Simulation summary

DFT-PBE predicts that orthorhombic ordered Hf₀.₅Ti₀.₅GeSi (110) (space group #22) (6.5 Å film) has a work function of 4.6 eV.

DFT (LDA) predicts that face-centered cubic rhodium metal (110) (4.0 Å film) has a work function of 4.8 eV. In experiments on it, the work function is 4.86 eV (single crystal, (110) face, recommended value from a review of measurements).

RPBE predicts that a free-standing 2D crystal of TiSSe (remark: doubtful) has a work function of 5.2 eV.

DFT-PBE predicts that hexagonal close-packed lutetium (0001) (5.5 Å film) has a work function of 3.3 eV. In the lab, Lu (P63/mmc) shows a work function of 3.3 eV (experimental value quoted from Michaelson's 1977 compilation).

DFT-PBE predicts that the (0001) surface of alpha-Ti (space group P63/mmc) (9.2 Å film) has a work function of 4.5 eV. When it is measured, the work function is 4.45 eV (hcp, (0001) face).

DFT-PBEsol predicts that a (100) slab of InBi (indium bismuthide) (about 7 Å thick) has a work function of 4.1 eV.

HSEsol gives rhombohedral As₃P (101̄1) (space group #166) (21.7 Å film) a work function of 4.3 eV.

DFT-PBE gives the (100) surface of CoNi2Si6 (space group I4/mmm) (5.7 Å film) a work function of 5.0 eV.